crystal  symmetry  case  functional  remark  result  observed
BaRhSn4  Cmcm  (041) surface  DFT (r2SCAN)  -  surface energy 0.56 J/m^2  -
Pd5B  P21/c  -  DFT (r2SCAN)  -  ρ 10.84 g/cm^3; ΔE vs. competing phases -3 meV/atom; cohesive energy E$_{c}$ 4.66 eV atom⁻¹; total DOS at the Fermi energy 0.31 per eV per atom  -
3R-CaGe$_{2}$  R-3m  (20-25) surface plane  r2SCAN+rVV10  -  work function Φ 3.80 eV  -
Ba$_{3}$SrMg$_{2}$Te$_{2}$O$_{12}$  R3m  -  DFT (r2SCAN)  -  ρ 6.28 g/cm^3; ΔE vs. competing phases 5 meV/atom; cohesive energy E$_{c}$ 5.02 eV atom⁻¹  -
DyAlCO  R-3m  -  r2SCAN+rVV10  -  ρ 6.81 g/cm^3; ΔE vs. competing phases 18 meV/atom  -
Zn$_{2}$InPN$_{4}$  Pmn2$_{1}$  -  Boltzmann equation in r2SCAN  -  ratio of coherence conductivity κ$_{c}$ to total lattice thermal conductivity κ$_{L}$ at 300 K (BTE with the r2SCAN functional) 0.53 %; highest-to-lowest directional ratio of lattice thermal conductivity κ$_{l}$ at 300 K obtained by solving the BTE with r2SCAN force constants 1.33; smallest principal value of the lattice thermal conductivity tensor at 300 K from the Boltzmann transport equation with r²SCAN 23.59 W m⁻¹ K⁻¹; mean relative phonon linewidth at 300 K (BTE, r2SCAN) 0.91 %; orientationally averaged κ$_{lat}$ at 300 K from r2SCAN 28.8 W m⁻¹ K⁻¹  -
Ca3SbBO3  P63/mmc  -  r2SCAN+rVV10  -  κ$_{L}$ along a at 300 K (BTE, r2SCAN) 2.87 W m⁻¹ K⁻¹; b-axis κ$_{l}$ at T = 300 K obtained by solving the BTE with the r²SCAN functional 2.87 W m⁻¹ K⁻¹; κ$_{ph}$ ∥ c (300 K, BTE, r2SCAN) 3.66 W m⁻¹ K⁻¹; phonon mean-free-path at a normalised accumulated thermal conductivity of 0.5 at 300 K (Peierls–Boltzmann equation, r²SCAN) 22.1 nm; mean κ$_{lat}$ at 300 K with no phonon–isotope scattering (r2SCAN phonon BTE) 3.18 W m⁻¹ K⁻¹; Γ$_{4ph}$/Γ$_{total}$ of heat-carrying phonons at 300 K (r2SCAN, BTE) 8.9 %  -
La$_{4}$P$_{2}$Br$_{3}$  P-3m1  -  phonons alone in r2SCAN, at 300 K  -  mean free path of conduction electrons at 300 K with the r2SCAN meta-GGA 5.4 nm  -
ZrSiO4  I41/amd  temperature: 300, grain: 20  DFT (PBEsol)  -  lattice thermal conductivity κ$_{l}$ parallel to c at T = 300 K from Boltzmann transport calculations with the PBEsol functional 23.17 W m⁻¹ K⁻¹  thermal conductivity 4.8 W/(m K) (zircon, along c, 298 K)
Cu$_{2}$ZnSiTe$_{3}$S  P1  -  r2SCAN+rVV10  -  cell volume per atom 23.8 Å3/atom  -
SnS  Cmcm  -  r2SCAN+rVV10  -  cell volume per atom 28.6 Å3/atom  SnS (Pnma): volume 24.31 Å³/atom (diffraction)
Ba$_{4}$Bi$_{3}$  I-43d  -  r2SCAN+rVV10  -  formation energy -1.17 eV atom⁻¹  -
Mn$_{3}$Fe$_{2}$Si$_{3}$  Pn-3m  double counting: fixed, bands: r2scan, kelvin: 600, wavelength: 5000  r2SCAN+DMFT at 600 K with a fixed double counting, paramagnetic, from the conductivity under 0.5 eV  -  DMFT plasma frequency from the optical conductivity below 0.5 eV 2.80 eV  -
Ag$_{2}$SiS$_{3}$  P2$_{1}$/c  -  r2SCAN+rVV10  -  formation energy -0.46 eV atom⁻¹  -
IrGe  Pnma  -  DFT (PBEsol)  -  square-wire resistivity ρ (w = 8 nm, T = 300 K, SOC included) 30.2 uOhm cm  -
Fe$_{4}$CoAl$_{2}$  I4/mmm  -  DFT (r2SCAN)  -  net magnetic moment μ 1.35 μB/atom  -
MgNi2W3O12  P2/c  -  r2SCAN+U  -  cell volume per atom 10.8 Å3/atom  -
Ba2CuUO6  I4/m  -  DFT (r2SCAN)  -  ρ 7.51 g/cm^3; ΔE vs. competing phases 21 meV/atom; cohesive energy E$_{c}$ 5.88 eV atom⁻¹  -
double perovskite NaLa$_{2}$OsO$_{6}$  -  -  DFT (r2SCAN)  -  cell volume per atom 13.5 Å3/atom  volume 13.38 Å³/atom (294 K, diffraction)
Cs$_{2}$ZnSnTe$_{4}$  I-42m  -  Boltzmann equation in the hybrid HSE06  -  ratio of coherences' conductivity κ$_{C}$ to total lattice thermal conductivity at 300 K (Boltzmann equation, HSE06) 10.71 %; κ$_{ph}$ anisotropy ratio (max/min, 300 K, HSE06-BTE) 3.99; κ$_{L}$ along the lowest-κ direction at 300 K (HSE06, BTE) 0.38 W m⁻¹ K⁻¹; mean relative phonon linewidth at 300 K (BTE, HSE06) 3.93 %; average κ$_{L}$ at 300 K (HSE06, BTE) 0.75 W m⁻¹ K⁻¹; average lattice thermal conductivity at 300 K for a grain size of 20 nm (HSE06) 0.506 W m⁻¹ K⁻¹  -
DyAuTl$_{2}$  I4/mmm  -  DFT (r2SCAN)  4f moments left out  net magnetic moment μ 0.00 μB/atom  -
In$_{3}$SbS$_{6}$  P2$_{1}$/m  -  r2SCAN+rVV10  -  ρ 4.75 g/cm^3; ΔE vs. competing phases 32 meV/atom; cohesive energy E$_{c}$ 3.53 eV atom⁻¹  -
Ni$_{3}$RhGa$_{4}$  P4/mmm  (103) surface plane, spin polarisation off  DFT (PBEsol)  -  surface energy 1.45 J/m^2  -
RuPt$_{3}$  P4/mmm  -  DFT (r2SCAN)  -  majority-minus-minority spin polarisation of the current 0.00 %; lowest intraband plasma frequency over all polarization directions 5.89 eV; largest principal plasma frequency 7.42 eV; ρλ product 5.5 10⁻¹⁶ Ω m²; ρ$_{0λ}$ along the optimal transport axis 4.8 10⁻¹⁶ Ω m²; product of bulk resistivity and mean free path along the least favourable axis 7.9 10⁻¹⁶ Ω m²  -
TiSBr  Pmmn  -  r2SCAN+D4  -  ρ 3.99 g/cm^3; ΔE vs. competing phases 19 meV/atom; total DOS at the Fermi energy 0.34 per eV per atom  -
KLiSO4  Pna21  -  a learned potential, harmonic, on a structure that the potential relaxed and DFT didn't  -  minimum optical mode frequency at Γ from a machine-learning force field (MLFF, imaginary modes negative) 34 cm^-1; ω$_{max}$(Γ) (MLIP, no LO-TO splitting) 1223 cm^-1; MLIP-predicted frequency of the softest cell-doubling mode (negative for an unstable mode) 36 cm^-1; wavenumber of the largest imaginary mode from a machine-learned force field (written as negative, 0 if absent) 0 cm^-1; maximum phonon frequency (machine-learning potential) 1250 cm^-1; average phonon frequency from a machine-learning interatomic potential 470 cm^-1  -
Nd3GaO6  Cmc21  (131) surface  DFT (r2SCAN)  -  surface energy 1.26 J/m^2  -
LaCoN3  C2/m  temperature: 900, carriers: electrons, doping: 19  r2SCAN's bands with HSE06's correction to the gap (with spin-orbit coupling)  -  computed energy gap including spin-orbit interaction 1.35 eV  -
In$_{3}$VO$_{6}$  Ia-3  -  DFT (r2SCAN)  -  formation energy -2.01 eV atom⁻¹  -
pyrochlore Bi2Sn2O7  Fd-3m  (331) surface  DFT (r2SCAN)  may be polar  surface energy 1.07 J/m^2  -
double perovskite La$_{2}$MgTiO$_{6}$  -  temperature: 300, grain: 20, mass of: La, mass: 40.0  Boltzmann equation in r2SCAN, with La's mass set to 40  -  orientation-averaged phonon thermal conductivity at 300 K from the Boltzmann transport equation using r²SCAN and a modified mass for one element 5.74 W m⁻¹ K⁻¹; largest eigenvalue of κ$_{lat}$ (r2SCAN, phonon BTE, T = 300 K, one element's mass altered) 6.35 W m⁻¹ K⁻¹; κ$_{lat}$ along the lowest-conductivity axis (T = 300 K, BTE, r²SCAN, mass of one atomic species changed) 5.27 W m⁻¹ K⁻¹; κ$_{L}$,max/κ$_{L}$,min at 300 K (r²SCAN, BTE, mass of one element modified) 1.20; κ$_{lat}$ (avg., isotopically pure, 300 K, r2SCAN-BTE, mass of one element modified) 5.75 W m⁻¹ K⁻¹; average phonon linewidth-to-frequency ratio at 300 K from the r2SCAN Boltzmann transport equation with the mass of one element modified 2.30 %  -
Zn$_{3}$Mn$_{9}$O$_{16}$  P-4m2  -  DFT (r2SCAN)  -  G-modulus 58 GPa; Young's modulus E 154 GPa  -